Relaxed structures from a DFT study of Sn on C's site in Si2CN4 (Aea2)

They can include metastable forms and reference structures, such as a clean host or a free molecule. Learned potentials proposed many of the starting structures, and made any amorphous part.

A periodic cell (C23N96Si48Sn), relaxed in r2SCAN with forces of up to 0.22 eV/Å left:
168
Lattice="0 -13.9259 0 0 0 -14.5487 10.9346 -6.963 -7.2743" pbc="T T T"
N 10.226 -16.698 -21.057
Si 7.661 -18.08 -19.381
Si 8.798 -9.781 -19.428
Si 10.359 -16.652 -19.346
N 8.468 -8.136 -19.237
C 8.229 -6.956 -19.175
N 7.989 -5.78 -19.062
N 10.72 -15.109 -18.788
N 7.537 -10.7 -18.662
N 10.294 -10.165 -18.664
N 8.854 -17.094 -18.631
Si 8.697 -16.747 -16.954
Si 7.696 -11.099 -16.992
Si 4.924 -9.823 -16.977
Si 10.435 -9.79 -16.987
Si 5.99 -4.172 -16.965
N 8.056 -12.734 -16.765
N 8.282 -15.132 -16.652
C 8.173 -13.935 -16.738
N 5.204 -8.179 -16.695
N 10.781 -8.157 -16.732
C 5.414 -6.99 -16.732
N 5.613 -5.802 -16.712
N 7.502 -17.747 -16.214
N 10.218 -17.108 -16.218
N 6.182 -10.742 -16.23
N 3.437 -10.283 -16.225
N 8.919 -10.152 -16.23
N 4.79 -3.182 -16.209
Si 6.025 -11.112 -14.553
Si 3.25 -9.836 -14.569
Si 8.76 -9.78 -14.556
Si 7.658 -18.081 -14.538
Si 4.929 -16.752 -14.53
Si 10.386 -16.739 -14.549
Si 0.394 -10.863 -14.537
Si 2.272 -4.228 -14.544
N 2.875 -8.202 -14.385
C 2.884 -6.997 -14.433
N 2.917 -5.791 -14.438
N 5.291 -15.123 -14.265
N 10.775 -15.118 -14.287
C 5.492 -13.937 -14.312
N 5.692 -12.747 -14.301
N 8.4 -8.152 -14.3
C 8.216 -6.962 -14.302
N 8.036 -5.772 -14.239
N 0.504 -1.681 -14.236
N 6.147 -17.719 -13.787
N 8.869 -17.094 -13.805
N 1.976 -10.719 -13.817
N 7.531 -10.727 -13.792
N 4.766 -10.185 -13.81
N 10.269 -10.139 -13.793
N 0.711 -4.194 -13.783
N 3.414 -3.179 -13.777
Si 2.139 -11.109 -12.153
Si 8.697 -16.713 -12.138
Si 7.697 -11.065 -12.109
Si 4.911 -9.803 -12.138
Si 10.446 -9.78 -12.121
Si 0.578 -4.239 -12.071
Si 5.992 -4.152 -12.113
Si 3.275 -2.809 -12.107
N 2.47 -12.753 -11.957
N 8.275 -15.086 -11.919
C 2.706 -13.934 -11.899
C 8.203 -13.882 -11.891
N 5.255 -8.165 -11.89
C 5.439 -6.972 -11.9
N 2.944 -15.11 -11.789
N 8.132 -12.678 -11.809
N 10.905 -8.168 -11.848
N 5.623 -5.782 -11.849
C 0.001 -6.964 -11.569
N 0.215 -5.782 -11.512
N 7.508 -17.706 -11.368
N 10.223 -17.055 -11.391
N 0.643 -10.726 -11.39
N 6.162 -10.73 -11.384
N 3.399 -10.187 -11.388
N 8.905 -10.056 -11.369
N 2.082 -3.797 -11.357
N 4.793 -3.172 -11.361
Si 7.646 -18.072 -9.695
Si 4.947 -16.714 -9.691
Si 10.325 -16.679 -9.718
Si 0.501 -11.098 -9.713
Si 6.012 -11.064 -9.704
Si 3.241 -9.788 -9.719
Si 8.822 -9.771 -9.671
Si 2.24 -4.141 -9.679
N 10.439 -15.021 -9.462
C 0.002 -13.925 -9.487
C 5.523 -13.896 -9.459
N 0.157 -12.73 -9.453
N 2.88 -8.154 -9.493
C 2.764 -6.953 -9.462
N 7.932 -5.828 -9.513
N 5.322 -15.085 -9.438
N 5.734 -12.708 -9.423
C 8.318 -6.959 -9.443
N 2.656 -5.756 -9.372
N 8.8 -8.076 -9.275
N 2.017 -10.735 -8.956
N 7.499 -10.604 -8.951
N 4.755 -10.145 -8.956
N 6.147 -17.705 -8.935
N 8.863 -17.142 -8.928
N 10.258 -10.358 -8.943
N 0.718 -3.779 -8.944
N 3.434 -3.14 -8.94
Si 8.665 -16.664 -7.269
Si 2.177 -11.106 -7.282
Si 7.686 -11.054 -7.295
Si 10.543 -10.029 -7.261
Si 4.913 -9.775 -7.279
Si 0.55 -4.146 -7.274
Si 6.006 -4.136 -7.256
Si 3.279 -2.804 -7.264
N 8.021 -15.1 -7.163
C 8.052 -13.894 -7.159
N 8.058 -12.689 -7.112
N 10.432 -19.211 -6.965
N 2.902 -15.113 -6.965
C 2.721 -13.924 -7.027
N 2.536 -12.733 -7.025
N 5.249 -8.141 -7.027
C 0 -6.96 -7.042
C 5.444 -6.951 -7.038
N 0.16 -5.766 -7.01
N 5.641 -5.763 -6.992
N 7.522 -17.712 -6.503
N 0.668 -10.745 -6.52
N 6.171 -10.704 -6.535
N 3.407 -10.158 -6.518
N 8.96 -10.174 -6.542
N 2.067 -3.791 -6.531
N 4.79 -3.166 -6.513
Si 6.025 -11.084 -4.864
Si 2.24 -4.171 -4.865
Si 4.945 -16.735 -4.838
Si 0.49 -11.105 -4.848
Si 3.24 -9.82 -4.835
N 5.315 -15.106 -4.572
C 0.001 -13.924 -4.613
C 5.497 -13.915 -4.624
N 0.031 -12.717 -4.576
N 5.68 -12.722 -4.616
C 2.734 -7.002 -4.618
N 2.659 -5.799 -4.645
N 2.806 -8.207 -4.536
N 6.144 -17.716 -4.087
N 2.031 -10.828 -4.095
N 4.775 -10.156 -4.11
N 0.714 -3.829 -4.117
N 3.428 -3.18 -4.093
Si 2.116 -11.116 -2.398
Si 0.611 -4.209 -2.445
Si 3.29 -2.816 -2.419
N 3.003 -15.061 -2.236
C 2.619 -13.929 -2.17
C 0.001 -6.963 -2.217
N 0.498 -5.868 -2.195
N 2.141 -12.811 -2.006
N 0.678 -10.532 -1.67
N 2.073 -3.748 -1.654
Sn -0.001 -0.003 -0.336

A periodic cell (C23N96Si48Sn, charge +2), relaxed in r2SCAN:
168
Lattice="0 -13.9259 0 0 0 -14.5487 10.9346 -6.963 -7.2743" pbc="T T T"
N 10.268 -17.406 -21.093
Si 10.393 -16.886 -19.455
Si 7.623 -18.163 -19.4
Si 8.724 -9.883 -19.432
N 8.508 -8.214 -19.383
N 10.75 -15.212 -19.335
C 8.207 -7.049 -19.271
N 7.912 -5.887 -19.121
N 8.884 -17.212 -18.673
N 7.465 -10.732 -18.644
N 10.205 -10.303 -18.635
Si 8.722 -16.753 -17.014
Si 7.655 -11.095 -16.969
Si 10.385 -9.786 -16.993
Si 4.93 -9.737 -16.985
Si 5.971 -4.121 -16.968
N 8.361 -15.109 -16.851
N 10.768 -8.145 -16.901
C 8.187 -13.917 -16.801
N 8.013 -12.725 -16.702
N 5.248 -8.107 -16.694
C 5.402 -6.912 -16.694
N 5.538 -5.714 -16.622
N 7.485 -17.679 -16.227
N 10.227 -17.096 -16.238
N 6.145 -10.699 -16.23
N 3.427 -10.17 -16.228
N 8.879 -10.119 -16.227
N 4.759 -3.095 -16.242
Si 4.948 -16.67 -14.573
Si 10.381 -16.711 -14.564
Si 5.993 -11.033 -14.554
Si 3.26 -9.807 -14.556
Si 2.301 -4.222 -14.596
Si 7.654 -18.038 -14.549
Si 0.633 -11.391 -14.538
Si 8.732 -9.752 -14.549
N 10.736 -15.078 -14.322
N 5.201 -15.032 -14.297
Sn 1.589 -14.624 -14.313
C 5.412 -13.843 -14.321
N 0.485 -13.056 -14.255
N 5.562 -12.652 -14.281
N 2.799 -8.189 -14.347
N 8.358 -8.125 -14.295
C 2.698 -7 -14.314
C 8.165 -6.935 -14.309
N 7.966 -5.745 -14.262
N 2.578 -5.798 -14.209
N 6.136 -17.627 -13.807
N 8.875 -17.082 -13.795
N 2.107 -10.806 -13.77
N 7.511 -10.73 -13.812
N 10.246 -10.112 -13.798
N 4.789 -10.048 -13.811
N 0.761 -3.797 -13.758
N 3.401 -3.139 -13.843
N 0.422 -2.257 -13.816
N 2.768 -14.982 -12.34
Si 3.26 -2.76 -12.157
Si 8.732 -16.754 -12.107
Si 7.637 -11.111 -12.141
Si 2.239 -11.012 -12.077
Si 10.391 -9.786 -12.116
Si 4.947 -9.671 -12.137
Si 5.959 -4.061 -12.134
C 0.064 -7.076 -12.017
N 0.329 -5.889 -11.959
Si 0.56 -4.238 -12.02
C 8.175 -13.935 -11.871
C 2.792 -13.811 -11.899
N 7.944 -12.749 -11.859
N 5.357 -8.055 -11.878
C 5.406 -6.85 -11.903
N 5.439 -5.644 -11.872
N 8.399 -15.12 -11.819
N 10.789 -8.178 -11.781
N 2.718 -12.652 -11.665
N 7.481 -17.714 -11.382
N 10.234 -17.186 -11.368
N 4.768 -16.94 -11.394
N 0.707 -10.774 -11.356
N 6.13 -10.685 -11.4
N 8.866 -10.157 -11.389
N 3.423 -9.999 -11.374
N 2.047 -3.672 -11.355
Si 7.62 -18.154 -9.721
Si 10.418 -16.906 -9.679
Si 4.955 -16.668 -9.686
Si 0.535 -11.099 -9.673
Si 5.923 -11.06 -9.737
Si 8.683 -9.861 -9.713
Si 3.254 -9.672 -9.683
Si 2.231 -4.047 -9.667
C 0.009 -13.918 -9.52
C 5.415 -13.861 -9.471
N 5.435 -12.658 -9.503
C 2.752 -6.862 -9.454
N 7.864 -5.901 -9.526
N 2.645 -5.662 -9.478
N 10.804 -15.272 -9.384
N 5.375 -15.065 -9.388
N 0.201 -12.734 -9.379
N 2.862 -8.06 -9.381
C 8.178 -7.061 -9.448
N 8.495 -8.226 -9.314
N 6.127 -17.705 -8.961
N 8.902 -17.288 -8.954
N 7.451 -10.818 -8.97
N 2.052 -10.682 -8.963
N 10.193 -10.383 -9.001
N 4.775 -10.039 -8.96
N 0.695 -3.741 -8.947
N 3.426 -3.052 -8.944
Si 10.229 -10.17 -7.354
Si 8.768 -16.936 -7.281
Si 7.52 -11.309 -7.317
Si 2.209 -11.028 -7.287
Si 4.937 -9.731 -7.275
Si 0.541 -4.107 -7.269
Si 5.945 -4.139 -7.279
Si 3.27 -2.719 -7.258
C 8.154 -14.121 -7.101
N 7.798 -12.962 -7.132
C 0.008 -6.928 -7.052
N 8.515 -15.269 -7.025
N 2.905 -15.029 -6.966
C 2.765 -13.832 -7.015
N 2.632 -12.635 -7
C 5.446 -6.945 -7.023
N 0.22 -5.74 -6.998
N 5.464 -5.74 -7.043
N 5.428 -8.151 -6.939
N 0.678 -10.71 -6.553
N 7.48 -17.806 -6.531
N 6.078 -10.806 -6.538
N 8.812 -10.437 -6.532
N 3.4 -10.022 -6.548
N 2.053 -3.706 -6.53
N 4.779 -3.113 -6.509
Si 0.539 -11.114 -4.892
Si 3.248 -9.684 -4.874
Si 2.225 -4.082 -4.867
Si 4.943 -16.689 -4.832
Si 5.944 -11.082 -4.843
N 0.277 -12.769 -4.652
C 0.052 -13.952 -4.615
N 2.861 -8.068 -4.575
C 2.792 -6.866 -4.606
N 2.734 -5.66 -4.565
N 5.359 -15.089 -4.502
C 5.461 -13.888 -4.548
N 5.554 -12.688 -4.508
N 6.118 -17.725 -4.099
N 2.039 -10.677 -4.139
N 4.757 -10.066 -4.115
N 0.682 -3.831 -4.123
N 3.377 -3.026 -4.088
Si 2.226 -11.077 -2.498
Si 0.553 -4.301 -2.487
N 2.745 -12.754 -2.449
Si 3.226 -2.793 -2.405
C 2.758 -13.918 -2.244
C 0.08 -7.127 -2.183
N 0.309 -5.936 -2.186
N 2.681 -15.103 -1.823
N 0.73 -10.92 -1.681
N 2.038 -3.83 -1.688

A periodic cell (C23N96Si48Sn, charge -2), relaxed in r2SCAN:
168
Lattice="0 -13.9259 0 0 0 -14.5487 10.9346 -6.963 -7.2743" pbc="T T T"
N 10.229 -17.055 -21.069
Si 7.656 -18.086 -19.382
Si 10.388 -16.697 -19.387
Si 8.712 -9.78 -19.434
C 10.871 -13.853 -19.171
N 10.623 -15.034 -19.123
N 8.174 -8.2 -19.109
C 8.071 -6.999 -19.129
N 7.944 -5.799 -19.084
N 7.529 -10.803 -18.678
N 10.231 -10.085 -18.658
N 8.867 -17.116 -18.637
Si 8.722 -16.764 -16.962
Si 7.688 -11.124 -16.997
Si 4.993 -9.763 -17.029
Si 10.41 -9.754 -16.982
Si 5.976 -4.144 -16.963
N 5.538 -8.164 -16.902
C 5.547 -6.963 -16.81
C 10.93 -20.873 -16.709
N 8.319 -15.143 -16.685
C 8.2 -13.944 -16.727
N 8.079 -12.744 -16.701
N 5.572 -5.762 -16.678
N 10.794 -8.148 -16.622
N 6.167 -10.77 -16.257
N 3.468 -9.988 -16.256
N 7.499 -17.732 -16.216
N 10.233 -17.107 -16.208
N 8.893 -10.141 -16.242
N 4.773 -3.157 -16.222
Si 6.002 -11.099 -14.574
Si 8.743 -9.806 -14.563
Si 3.413 -9.455 -14.59
N 3.613 -7.758 -14.596
Si 7.658 -18.095 -14.542
Si 10.399 -16.773 -14.535
Si 4.95 -16.723 -14.544
Si 2.17 -4.011 -14.535
Si 0.755 -10.835 -14.448
C 3.054 -6.7 -14.425
N 5.436 -15.124 -14.304
N 10.764 -15.142 -14.253
C 5.514 -13.921 -14.324
N 5.617 -12.721 -14.286
N 8.366 -8.183 -14.271
C 8.197 -6.991 -14.31
N 8.03 -5.797 -14.288
N 2.531 -5.633 -14.215
N 6.142 -17.738 -13.796
N 8.885 -17.14 -13.784
N 7.536 -10.791 -13.833
N 10.258 -10.166 -13.819
N 4.837 -10.099 -13.828
N 0.658 -3.682 -13.821
N 3.425 -3.066 -13.795
N 2.063 -9.941 -13.742
N 1.211 -12.212 -13.606
Sn 0.145 -13.888 -12.909
Si 2.081 -11.183 -12.357
Si 7.669 -11.149 -12.155
Si 0.519 -4.07 -12.169
Si 8.739 -16.791 -12.103
Si 4.909 -9.839 -12.127
Si 10.403 -9.81 -12.138
Si 6 -4.199 -12.121
Si 3.294 -2.748 -12.105
C 8.213 -13.971 -11.896
N 8.066 -12.776 -11.904
N 10.772 -8.178 -11.89
C 5.496 -7.027 -11.873
N 5.66 -5.829 -11.879
N 0.162 -5.704 -11.877
N 8.366 -15.166 -11.832
N 3.109 -15.044 -11.771
N 5.342 -8.218 -11.805
C 2.917 -13.843 -11.681
N 2.737 -12.661 -11.533
N 7.519 -17.762 -11.369
N 10.257 -17.141 -11.354
N 6.154 -10.818 -11.407
N 0.688 -10.647 -11.35
N 3.402 -10.196 -11.434
N 8.885 -10.181 -11.413
N 2.033 -3.703 -11.392
N 4.79 -3.237 -11.366
Si 3.25 -9.843 -9.784
Si 7.69 -18.117 -9.688
Si 4.95 -16.798 -9.696
Si 10.421 -16.764 -9.673
Si 5.995 -11.155 -9.726
Si 0.533 -11.088 -9.724
Si 8.724 -9.818 -9.732
Si 2.198 -4.161 -9.743
C 5.495 -13.984 -9.457
N 2.904 -8.19 -9.492
N 8.276 -8.199 -9.545
C 2.732 -6.998 -9.548
C 8.195 -7.002 -9.49
N 2.564 -5.799 -9.542
N 5.333 -15.179 -9.408
N 10.756 -15.121 -9.432
N 5.669 -12.793 -9.438
N 0.126 -12.711 -9.403
N 8.081 -5.802 -9.399
N 7.505 -10.781 -8.979
N 4.761 -10.201 -8.985
N 10.212 -10.171 -8.977
N 0.688 -3.798 -8.974
N 3.429 -3.229 -8.956
N 6.166 -17.768 -8.944
N 8.893 -17.125 -8.949
N 2.034 -10.748 -8.945
Si 8.728 -16.755 -7.273
Si 2.195 -11.124 -7.289
Si 7.702 -11.103 -7.298
Si 4.931 -9.83 -7.318
Si 10.41 -9.553 -7.325
N 10.778 -7.963 -7.296
Si 0.541 -4.162 -7.299
Si 6.008 -4.186 -7.267
Si 3.271 -2.85 -7.29
N 8.254 -15.141 -7.059
C 2.738 -13.95 -7.062
C 8.17 -13.937 -7.069
N 5.293 -8.194 -7.075
C 5.466 -7.003 -7.063
N 2.914 -15.143 -7.037
N 2.567 -12.757 -7.023
N 8.07 -12.736 -7.023
C 0.004 -6.987 -7.038
N 0.178 -5.793 -7.033
N 5.631 -5.809 -6.99
N 6.16 -10.776 -6.561
N 8.882 -10.111 -6.553
N 7.515 -17.741 -6.513
N 0.691 -10.767 -6.508
N 3.425 -10.172 -6.54
N 2.048 -3.801 -6.533
N 4.779 -3.218 -6.53
Si 4.929 -16.763 -4.859
Si 6.015 -11.134 -4.889
Si 3.285 -9.795 -4.869
Si 2.203 -4.147 -4.85
Si 0.559 -11.124 -4.825
C 5.473 -13.948 -4.651
N 5.325 -15.142 -4.627
N 0.225 -12.761 -4.562
N 5.623 -12.754 -4.619
N 2.947 -8.154 -4.625
C 2.777 -6.961 -4.639
N 2.615 -5.767 -4.599
C 0.029 -0.025 -4.61
N 6.137 -17.718 -4.091
N 2.063 -10.72 -4.082
N 4.801 -10.17 -4.139
N 0.687 -3.806 -4.11
N 3.412 -3.162 -4.106
Si 2.258 -11.035 -2.385
Si 0.525 -4.126 -2.413
Si 3.263 -2.759 -2.431
N 2.973 -15.04 -2.212
C 2.831 -13.842 -2.198
N 2.743 -12.64 -2.164
C 0.037 -6.969 -2.187
N 0.26 -5.785 -2.169
N 2.037 -3.702 -1.68
N 0.729 -10.729 -1.64

A periodic cell (C23N96Si48Sn, charge -4), relaxed in r2SCAN:
168
Lattice="0 -13.9259 0 0 0 -14.5487 10.9346 -6.963 -7.2743" pbc="T T T"
N 10.275 -17.125 -21.1
N 10.028 -8.733 -20.935
Si 8.938 -9.587 -19.699
C 8.283 -6.956 -19.5
Si 7.668 -18.219 -19.358
Si 10.381 -16.79 -19.436
N 10.739 -15.162 -19.124
N 8.206 -8.171 -19.023
N 7.849 -5.864 -18.898
N 8.879 -17.141 -18.664
N 7.56 -10.698 -18.704
N 10.281 -10.235 -18.66
N 6.158 -17.654 -18.642
Si 7.699 -11.033 -17.071
Si 8.729 -16.722 -17.013
Si 10.407 -9.794 -17.038
Si 4.956 -9.725 -17
Si 6.003 -4.109 -16.982
N 8.371 -15.085 -16.757
C 8.201 -13.885 -16.782
N 10.813 -8.162 -16.763
N 8.026 -12.694 -16.734
N 5.255 -8.088 -16.701
C 5.429 -6.896 -16.716
N 5.545 -5.698 -16.635
N 6.189 -10.675 -16.253
N 3.442 -10.12 -16.254
N 7.508 -17.658 -16.217
N 10.239 -17.087 -16.231
N 8.927 -10.145 -16.224
N 4.794 -3.113 -16.224
Si 7.668 -18.04 -14.557
Si 10.39 -16.728 -14.558
Si 6.028 -11.056 -14.591
Si 3.251 -9.797 -14.572
Si 8.763 -9.769 -14.568
Si 2.255 -4.174 -14.561
Si 4.942 -16.706 -14.547
Si 0.519 -11.303 -14.544
N 5.663 -12.694 -14.352
C 2.85 -6.964 -14.366
N 2.841 -5.758 -14.383
N 5.308 -15.077 -14.256
N 10.763 -15.094 -14.301
C 5.482 -13.885 -14.334
N 2.876 -8.168 -14.293
N 8.403 -8.132 -14.304
C 8.215 -6.941 -14.339
N 8.03 -5.749 -14.309
N 0.272 -12.869 -14.242
N 6.165 -17.668 -13.796
N 8.889 -17.091 -13.789
N 2.062 -10.76 -13.824
N 7.534 -10.717 -13.812
N 4.79 -10.119 -13.835
N 10.268 -10.127 -13.789
N 0.737 -4.003 -13.817
N 3.433 -3.152 -13.798
Si 2.182 -11.127 -12.165
Si 4.918 -9.767 -12.157
Si 8.721 -16.771 -12.094
Si 7.677 -11.085 -12.131
Si 10.396 -9.792 -12.095
Si 0.573 -4.214 -12.114
Si 6.01 -4.136 -12.122
Si 3.282 -2.806 -12.118
N 5.532 -5.745 -11.952
N 8.341 -15.133 -11.851
C 2.74 -13.92 -11.87
C 8.166 -13.939 -11.907
N 7.983 -12.746 -11.916
N 5.257 -8.136 -11.888
C 5.418 -6.943 -11.933
N 2.916 -15.113 -11.83
N 2.607 -12.726 -11.812
N 10.786 -8.161 -11.85
C 0.061 -7.023 -11.831
N 0.342 -5.854 -11.731
N 7.524 -17.764 -11.367
N 10.249 -17.114 -11.373
N 0.688 -10.751 -11.381
N 6.149 -10.715 -11.421
N 3.409 -10.144 -11.405
N 2.098 -3.803 -11.37
N 4.809 -3.146 -11.374
N 8.903 -10.18 -11.349
Si 5.963 -11.113 -9.758
Si 7.684 -18.272 -9.679
Si 10.397 -16.81 -9.671
Si 4.987 -16.744 -9.692
N 5.397 -12.715 -9.661
Si 0.514 -11.109 -9.717
Si 3.25 -9.778 -9.735
Si 2.233 -4.126 -9.691
Si 8.689 -9.787 -9.628
C 5.386 -13.915 -9.55
N 2.849 -8.149 -9.485
C 2.741 -6.948 -9.467
N 7.878 -5.957 -9.524
C 0.002 -0.002 -9.494
N 10.696 -15.153 -9.43
N 5.353 -15.114 -9.397
N 0.156 -12.73 -9.407
N 8.236 -8.237 -9.402
N 2.629 -5.749 -9.385
N 8.891 -17.213 -8.954
N 7.479 -10.91 -8.993
N 2.034 -10.735 -8.965
N 4.765 -10.127 -8.984
N 0.717 -3.76 -8.951
N 3.454 -3.155 -8.951
N 6.17 -17.73 -8.945
N 10.242 -10.267 -8.944
C 8.392 -7.02 -8.948
Si 8.748 -16.871 -7.273
N 7.317 -13.095 -7.315
Si 7.535 -11.396 -7.324
Si 2.192 -11.079 -7.29
Si 4.934 -9.777 -7.304
Si 6.007 -4.166 -7.273
Si 0.558 -4.108 -7.28
Si 3.304 -2.793 -7.279
C 7.843 -14.172 -7.161
Si 10.259 -10.141 -7.217
C 2.739 -13.899 -7.052
C 5.394 -6.95 -7.053
N 8.326 -15.258 -6.966
N 2.91 -15.091 -7.031
N 2.562 -12.707 -7.014
N 5.258 -8.146 -7.035
C 0.015 -6.939 -7.047
N 0.206 -5.748 -7.006
N 5.469 -5.747 -7.012
Sn 9.449 -6.859 -6.919
N 6.112 -10.755 -6.556
N 3.403 -10.108 -6.553
N 7.532 -17.845 -6.52
N 8.884 -10.903 -6.485
N 0.678 -10.727 -6.537
N 2.073 -3.747 -6.526
N 4.816 -3.133 -6.527
Si 0.537 -11.097 -4.856
Si 6.066 -11.023 -4.851
Si 3.274 -9.754 -4.874
Si 4.967 -16.684 -4.849
Si 2.234 -4.102 -4.848
N 5.286 -15.046 -4.601
C 0.01 -13.929 -4.616
C 5.446 -13.845 -4.616
N 0.195 -12.737 -4.625
N 5.586 -12.652 -4.57
N 2.857 -8.127 -4.63
C 2.751 -6.926 -4.642
N 2.636 -5.726 -4.602
N 2.054 -10.718 -4.127
N 4.789 -10.074 -4.127
N 0.712 -3.785 -4.104
N 3.436 -3.119 -4.104
Si 2.214 -11.085 -2.444
Si 0.558 -4.179 -2.426
Si 3.27 -2.785 -2.419
N 2.673 -12.705 -2.275
C 2.751 -13.903 -2.215
C 0.032 -7.018 -2.208
N 0.314 -5.844 -2.217
N 2.86 -15.102 -2.126
N 0.722 -10.757 -1.688
N 2.077 -3.789 -1.687

A periodic cell (C23N96Si48Sn, charge -3, atomic moments summing to 0.6 μB), relaxed in r2SCAN:
168
Lattice="0 -13.9259 0 0 0 -14.5487 10.9346 -6.963 -7.2743" pbc="T T T"
N 10.77 -19.647 -21.467
N 10.282 -16.989 -21.112
N 10.015 -8.698 -20.851
Si 8.977 -9.639 -19.654
Si 7.654 -18.146 -19.395
Si 10.387 -16.771 -19.426
N 10.653 -15.154 -19.011
C 8.139 -7.015 -19.007
N 7.853 -5.836 -19.038
N 8.348 -8.193 -18.867
N 8.875 -17.17 -18.668
N 7.55 -10.645 -18.716
N 10.286 -10.29 -18.633
Si 7.7 -11.041 -17.082
Si 8.719 -16.733 -17.015
Si 4.933 -9.769 -17.005
Si 10.43 -9.832 -17.015
Si 5.993 -4.12 -16.987
N 8.332 -15.103 -16.771
C 8.197 -13.899 -16.824
N 8.055 -12.702 -16.812
C 10.927 -6.998 -16.779
C 5.447 -6.938 -16.759
N 10.837 -8.2 -16.746
N 5.263 -8.128 -16.739
N 5.617 -5.745 -16.715
N 6.181 -10.709 -16.27
N 3.421 -10.135 -16.258
N 7.502 -17.686 -16.233
N 10.226 -17.106 -16.245
N 8.923 -10.154 -16.231
N 4.777 -3.166 -16.225
Si 7.658 -18.068 -14.569
Si 10.383 -16.754 -14.576
Si 6.014 -11.094 -14.605
Si 3.23 -9.821 -14.569
Si 8.753 -9.791 -14.574
Si 2.253 -4.173 -14.556
Si 4.927 -16.739 -14.543
Si 0.464 -11.23 -14.534
C 5.5 -13.925 -14.357
N 5.67 -12.732 -14.368
C 2.836 -6.978 -14.383
N 2.815 -5.771 -14.416
N 5.357 -15.121 -14.305
N 10.769 -15.127 -14.303
N 2.883 -8.181 -14.302
N 8.389 -8.157 -14.287
C 8.221 -6.964 -14.342
N 8.05 -5.77 -14.333
Sn 0.772 -14.4 -13.917
N 4.777 -10.157 -13.85
N 6.151 -17.721 -13.808
N 8.875 -17.107 -13.81
N 2.037 -10.787 -13.841
N 7.521 -10.74 -13.825
N 10.259 -10.151 -13.794
N 0.725 -4.002 -13.817
N 3.428 -3.165 -13.789
Si 2.161 -11.247 -12.176
Si 7.654 -11.109 -12.151
Si 4.882 -9.816 -12.171
Si 8.718 -16.764 -12.128
C 2.39 -14.05 -12.138
Si 10.392 -9.799 -12.112
Si 0.598 -4.238 -12.109
Si 5.993 -4.168 -12.132
Si 3.266 -2.749 -12.098
N 8.319 -15.141 -11.867
C 8.164 -13.945 -11.914
N 8.01 -12.75 -11.908
N 5.228 -8.178 -11.894
C 5.435 -6.992 -11.926
C 10.909 -6.97 -11.886
N 5.644 -5.805 -11.902
N 2.54 -12.813 -11.803
N 10.738 -8.163 -11.845
C 0.039 -7.032 -11.791
N 0.37 -5.876 -11.758
N 3.034 -15.086 -11.703
N 7.52 -17.756 -11.387
N 10.237 -17.105 -11.388
N 0.675 -10.746 -11.39
N 6.138 -10.737 -11.43
N 3.384 -10.2 -11.427
N 8.885 -10.186 -11.369
N 2.107 -3.834 -11.372
N 4.802 -3.204 -11.376
Si 5.935 -11.148 -9.774
Si 3.217 -9.835 -9.764
Si 7.671 -18.138 -9.707
Si 4.959 -16.754 -9.71
Si 10.396 -16.78 -9.691
N 5.435 -12.756 -9.65
Si 0.496 -11.14 -9.741
Si 8.698 -9.867 -9.671
Si 2.236 -4.171 -9.702
N 10.695 -15.125 -9.466
C 5.402 -13.954 -9.543
C 10.93 -13.945 -9.481
N 0.069 -12.754 -9.451
N 2.826 -8.201 -9.505
C 2.724 -6.999 -9.482
C 8.156 -7.047 -9.465
N 7.993 -5.853 -9.486
N 5.387 -15.151 -9.366
N 8.281 -8.246 -9.424
N 2.624 -5.799 -9.39
N 6.161 -17.756 -8.96
N 8.881 -17.17 -8.96
N 7.455 -10.869 -8.998
N 2.009 -10.785 -8.971
N 4.739 -10.163 -8.996
N 10.222 -10.213 -8.934
N 0.72 -3.812 -8.942
N 3.45 -3.202 -8.946
Si 8.742 -16.832 -7.269
N 7.346 -13.044 -7.323
Si 7.518 -11.357 -7.327
Si 2.168 -11.122 -7.3
Si 4.893 -9.805 -7.319
Si 6.001 -4.175 -7.281
Si 0.55 -4.149 -7.276
Si 3.285 -2.831 -7.284
C 7.825 -14.139 -7.168
Si 10.266 -10.096 -7.19
C 2.71 -13.941 -7.052
N 5.225 -8.167 -7.063
C 5.387 -6.973 -7.072
N 8.248 -15.247 -6.97
N 2.885 -15.133 -7.023
N 2.528 -12.75 -7.009
C 0.001 -6.97 -7.039
N 0.167 -5.776 -6.983
N 5.52 -5.777 -7.024
N 6.092 -10.746 -6.561
N 3.377 -10.148 -6.558
N 7.525 -17.829 -6.533
N 0.658 -10.76 -6.543
N 8.859 -10.821 -6.498
N 2.065 -3.796 -6.522
N 4.804 -3.166 -6.535
Si 4.948 -16.705 -4.863
Si 0.517 -11.109 -4.861
Si 6.056 -11.037 -4.862
Si 3.253 -9.795 -4.879
Si 2.214 -4.142 -4.845
N 5.269 -15.066 -4.63
C 5.467 -13.871 -4.63
N 0.143 -12.74 -4.604
N 5.656 -12.683 -4.572
N 2.855 -8.164 -4.637
C 2.715 -6.967 -4.632
N 2.569 -5.771 -4.57
N 6.151 -17.668 -4.105
N 2.035 -10.753 -4.126
N 4.771 -10.114 -4.135
N 0.695 -3.784 -4.097
N 3.436 -3.179 -4.114
Si 2.184 -11.094 -2.434
Si 0.543 -4.152 -2.413
Si 3.271 -2.81 -2.438
N 2.946 -15.098 -2.271
C 2.764 -13.908 -2.26
N 2.608 -12.716 -2.215
N 0.229 -5.798 -2.177
N 0.69 -10.746 -1.691
N 2.059 -3.77 -1.685
